Simulation summary

Pd$_{3}$In [Pm$\bar{3}$m] / PET-MAD-S 1.6 (machine-learned potential) / volume per atom 16 Å³ per atom
V$_{6}$Bi$_{3}$Sb [R3m] / DFT-PBEsol / volume per atom 18 Å³ per atom
pyrite-type palladium diselenide / PET-MAD-S 1.6 (machine-learned potential) / volume per atom 20 Å³ per atom [experiment: PdSe2 (Pbca): volume = 21.20 Å³/atom (diffraction)]
NaLi$_{2}$TlTe$_{3}$ [P4/mmm] / MACE-MPA-0 (machine-learned potential) / volume per atom 33 Å³ per atom
rhombohedral bismuth selenide [R$\bar{3}$m] / rev-vdW-DF2 / volume per atom 29 Å³ per atom [experiment: volume = 28.38 Å³/atom (diffraction)]
double perovskite Ca$_{2}$ZnWO$_{6}$ / PET-OMAD-S (machine-learned potential) / volume per atom 12 Å³ per atom
Ga$_{4}$N$_{3}$Cl$_{3}$ [Cm] / PBE+D3(BJ) / volume per atom 19 Å³ per atom
B2 PdCu [Pm-3m] / PET-MAD-S 1.6 (machine-learned potential) / volume per atom 13 Å³ per atom [experiment: volume = 13.34 Å³/atom (diffraction)]
K8Ag2Au2Bi3Sb [Cm] / PET-OMat-S+D3(BJ) (machine-learned potential) / volume per atom 34 Å³ per atom
AlNbO4 [Pbcn] / MACE-MPA-0 (machine-learned potential) / volume per atom 10 Å³ per atom
strontium disilicide [Fddd] / DFT-PBEsol / volume per atom 22 Å³ per atom [experiment: SrSi2 (P4132): volume = 23.26 Å³/atom (diffraction)]
InAg$_{3}$ [I4/mmm] / PET-OMat-S (machine-learned potential) / volume per atom 19 Å³ per atom [experiment: InAg3 (Pm-3m): volume = 17.79 Å³/atom (diffraction)]
YFe2B2 [I4/mmm] / DFT-PBEsol / volume per atom 12 Å³ per atom
AlBAs$_{2}$ [P$\bar{4}$m2] / PBE+D3 / volume per atom 18 Å³ per atom
Cs2Pt3Se4 [Fmmm] / MACE-MPA-0 (machine-learned potential) / volume per atom 31 Å³ per atom
C40 HfSn$_{2}$ / PET-OMAD-S (machine-learned potential) / volume per atom 22 Å³ per atom
Si$_{3}$Ge$_{2}$C$_{3}$ [Cmm2] / SCAN / volume per atom 13 Å³ per atom
Bi$_{4}$Se$_{3}$SI$_{4}$ [Pm] / DFT (LDA) / volume per atom 31 Å³ per atom
Al$_{2}$In$_{2}$PAs$_{2}$Sb [Pmm2] / MACE-MPA-0 (machine-learned potential) / volume per atom 27 Å³ per atom
PtNiGe$_{2}$ [Pmn2$_{1}$] / PET-OMat-S (machine-learned potential) / volume per atom 15 Å³ per atom
Ag4SO [P-43m] / r²SCAN+D3(BJ)-ATM / volume per atom 21 Å³ per atom
Na2CuF4 [P21/c] / SevenNet-0 (machine-learned potential) / volume per atom 13 Å³ per atom [experiment: volume = 12.26 Å³/atom (diffraction)]
Zr$_{2}$WMoAl$_{12}$ [Pmmm] / EAM (force field) (remark: doubtful: it relaxed to a cell whose proportions differ from the given one's by over 8%) / volume per atom 18 Å³ per atom
diaspore (HAlO$_{2}$) / MACE-MPA-0+D3(BJ) (machine-learned potential) / volume per atom 7 Å³ per atom [experiment: volume = 7.38 Å³/atom (diffraction)]
In$_{5}$Ga$_{3}$Te$_{2}$Se$_{2}$S$_{4}$ [P3m1] / PBE+D3(BJ) / volume per atom 27 Å³ per atom
SiC$_{3}$ [P$\bar{4}$m2] / GFN1-xTB (tight binding) / volume per atom 8 Å³ per atom
BaSc$_{2}$HfO$_{6}$ [Pmc2$_{1}$] / MACE-MPA-0 (machine-learned potential) / volume per atom 13 Å³ per atom
Pt2Ni2Cd3Sn3 [Pm] / DFT-r2SCAN / volume per atom 19 Å³ per atom
hcp Sc [P63/mmc] / DFT (LDA) / volume per atom 23 Å³ per atom [experiment: volume = 24.97 Å³/atom (diffraction)]
Sr$_{4}$H$_{3}$F$_{5}$ [P$\bar{4}$3m] / PBE+D3(BJ) / volume per atom 16 Å³ per atom
TlInF$_{6}$ [R$\bar{3}$] / PW91 / volume per atom 16 Å³ per atom
B3 aluminum phosphide / DFT (LDA) / volume per atom 20 Å³ per atom